Simulation summary

| compound | space group | case | functional | calculated electronic band gap [eV] | experiment |
|---|---|---|---|---|---|
| Ta₃W₃N₄ | P4mm, no. 99 | +2.25% uniaxial strain along [001] | r2SCAN meta-GGA | 0.00 | - |
| dicalcium germanide (Ca₂Ge) | Fm3̄m, no. 225 | +4.5% biaxial strain in the (001) plane | DFT (PBE) | 0.52 | - |
| ordered Al₀.₇₅Ga₀.₂₅As | P4̄3m, no. 215 | -2.25% biaxial strain in the (111) plane | PBE+D3(BJ) | 1.08 | unstrained Al0.75Ga0.25As (alloy, F-43m): band gap 2.0 eV (300 K, indirect, Schottky barrier photoresponse) |
| 1T-titanium diselenide | - | at 0.5 GPa | DFT-LDA | 0.00 | TiSe2 (1T, normal state (1x1x1), P-3m1) at ambient pressure: band gap 0.08 eV (300 K, ARPES) |